At the r2SCAN level, B2 AlCe shows a max. atomic moment of 0.90 μB, a spontaneous magnetization of 0.00 T, an abs(P(EF)) of 0.0 % and a ferromagnetic stabilization energy relative to the lowest competing magnetic order of -16 meV per magnetic atom. In the lab, AlCe (Cmcm) shows an ordered moment of 1.72 μB (polycrystal, for Ce, neutron scattering) and a saturation moment per atom of 0.8 μB (in a saturating field, 2 K, magnetisation at 140 kOe).